r2SCAN+SOC run on ZrNb₂VN₄ [Imm2] finished: electronic DOS in a window of about ±0.2 eV centered on the Fermi energy = 0.413 states/eV per atom
HSE06+D3(BJ) run on orthorhombic CuGeO₃, P dopant on an O site (PO) (3-fold site), 1 in 24 (remark: not the ground state; doubtful) finished: calculated maximum gap around the Fermi energy = 1.319 eV, calculated E_LUMO − E_HOMO = 1.319 eV, total spin moment ms of the cell = 5 Bohr magnetons; vs experiment: undoped CuGeO3 (orthorhombic chain germanate, Pmma): band gap = 3.5 eV (optical absorption)
LDA run on Sn6CGe5 [P1] finished: electronic DOS in a window of about ±0.4 eV centered on the Fermi energy = 0.158 states/eV per atom
HSEsol run on LaYFe₂CGe₂ [Cm], (010) surface, 4.0 Å film (remark: doubtful: it includes the strain energy of another functional's geometry) finished: surface energy σ = 1.92 J/m2
LDA+U run on TiVO₄ [Imm2], (010) surface, 3.8 Å film (remark: doubtful) finished: largest local spin magnetic moment μ_spin = 0.657 Bohr magnetons
HSE12s run on Nb₅Cr [Cmmm], (010) surface, 20.0 Å film (remark: doubtful: the k-mesh, or the interpolation on it, may be too coarse) finished: workfunction = 4.67 eV
optB88-vdW run on HfZr₂TiN₄ [P4mm], (110) surface, 9.0 Å film finished: electronic DOS in a window of about ±0.2 eV centered on the Fermi energy = 0.422 states/eV per atom
HSE run on FeRhNi2 [P4/mmm], Cu substituting for Fe, 25% Cu finished: electronic DOS in a window of about ±0.4 eV centered on the Fermi energy = 0.406 states/eV per atom, spin polarization near EF = -39.29 %, total spin moment ms of the cell = 19.91 Bohr magnetons, largest local spin magnetic moment μ_spin = 3.538 Bohr magnetons
r²SCAN run on Ti₃MoPt [Cmcm], (110) surface, 8.5 Å film finished: electronic DOS in a window of about ±0.2 eV centered on the Fermi energy = 0.883 states/eV per atom
r²SCAN run on Mg₅SeS₃Te [Cm] finished: V/N = 19.9 Å³ per atom
AM05 run on Au₃SnBiSb [Cmcm] (remark: doubtful: it includes the strain energy of another functional's geometry) finished: mixing enthalpy with respect to I4/mmm Au₃SnSb₂ and I4/mmm Au₃SnBi₂ = 6.101 meV per atom
r²SCAN run on KZnP [P6₃/mmc], (11-20) surface, 6.1 Å film finished: calculated lowest direct band-gap energy E_dir = 1.438 eV